DFT results

According to DFT-HSE06, Nb2TaSiGe5 (C2) (+1.2% biaxial strain in the (001) plane) has a density of states within about 0.2 eV of the Fermi energy of 0.311 states/eV per atom, a strain energy of 5.128 meV/atom and an average in-plane normal stress (+ tensile, − compressive) of 4.261 GPa. At the SCAN+rVV10 level, BaMgPF (P4/nmm) shows a volume of 22 A^3/atom. According to optB88-vdW, Pb4MgS2Se3 (R-3m) has a directionally averaged hole effective mass (harmonic mean) of 0.165 m₀. According to PBEsol+DMFT, Mn3Cr5Fe3Si5 (R3m) (+3% biaxial strain in the (0001) plane) has a max. long-lived d moment (PM state) of 2.837 Bohr magnetons and a maximum instantaneous local moment of a d shell of 3.162 Bohr magnetons. According to optB88-vdW, Cs2AgAuCl6 (I4/mmm) (uniaxial [001] strain of +2.4%, laterally clamped) has a conduction-band effective mass of 0.33 m₀. According to DFT-PBEsol, MnCo3 (P-6m2) (remark: doubtful) has a ΔHf of 0.0 eV/atom. According to WC, NaCuSe (P63/mmc) (remark: doubtful: the gap is so narrow that the bands may be inverted) has a directionally averaged hole effective mass (harmonic mean) of 0.111 m₀. At the PET-MAD-S 1.6 (machine-learned potential) level, La4PSe3 (I4/mmm) ((001) biaxial strain, ε = +1.5%) shows a volume of 29 A^3/atom. At the DFT-r2SCAN level, Zr2Pb (I4/mcm) shows a ρ_calc of 9.056 g/cm3, a mean distance to the closest neighbouring atom of 2.927 Å, an a-axis length of 6.974 Å, a c of 5.875 Å and a mean Pb-site bond distance (CN = 10) of 3.020 Å. According to HSE06+D3(BJ), C8H16N2O8S2 (P-1) (P = 2 GPa) has a calculated min. direct gap of 4.587 eV. According to DFT-r2SCAN, ScIn2Ga2N5 (Immm) has a directionally averaged hole effective mass (harmonic mean) of 0.517 m₀. In experiments on ZnN4H8Cl2 (C2/m), the volume is 9.44 Å³/atom (diffraction). At the SOGGA11 level, ZnN4H8Cl2 (C2/m) (remark: doubtful: it relaxed to a cell whose proportions differ from the given one's by over 8%) shows a volume of 14 A^3/atom. According to HSE12s, NbW3SSe7 (P3m1) has a calculated E_gap of 0.0 eV. At the EAM (force field) level, Cu4FeAl5 (P4/mmm) shows a volume of 14 A^3/atom. At the MACE-MPA-0 (machine-learned potential) level, LuIrFeB2 (I-4m2) shows a volume of 12 A^3/atom. According to DFT-r2SCAN, ScU3Cu8Si8 (I4mm) has a magnetic moment of 0.4 μB/atom. At the DFT-HSE06 level, molybdenum digermanide (P6222) ((0001) biaxial strain, ε = -1.5%) shows a calculated min. direct gap of 0.875 eV, a strain energy of 7.568 meV/atom and an average in-plane normal stress (+ tensile, − compressive) of -5.631 GPa. At the vdW-DF level, Ba2AuO2Br (R-3m) (remark: doubtful: it includes the strain energy of another functional's geometry) shows a ΔHf of -2.3 eV/atom. At the DD-RSH-CAM level, C2H8N2 (P21/c) shows a calculated E_gap of 8.2 eV. According to DFT-HSE06, SnGaBO4 (Pnma) has a calculated min. direct gap of 4.025 eV. According to MACE-MPA-0 (machine-learned potential), Pd8Al (I4/mmm) (remark: without LO-TO splitting) has a maximum zone-center phonon frequency (no LO-TO splitting) of 204 1/cm. At the SevenNet-l3i5 (machine-learned potential) level, MgHg2S3 (Cc) shows a volume of 26 A^3/atom. At the PBEsol+DMFT level, hexagonal palladium monotelluride (+3.38% shear deformation between [1-100] and [0001]) shows a max. long-lived d moment (PM state) of 0.031 Bohr magnetons, a maximum instantaneous local moment of a d shell of 0.747 Bohr magnetons and a quasi-particle mass in units of the bare band mass of 1.031. At the DFT-PBEsol level, Zr2IrRu3 (R-3m) (remark: doubtful: the average over energy may be far from the value at the Fermi level itself, and can even change the other way) shows a density of states within about 0.2 eV of the Fermi energy of 1.113 states/eV per atom.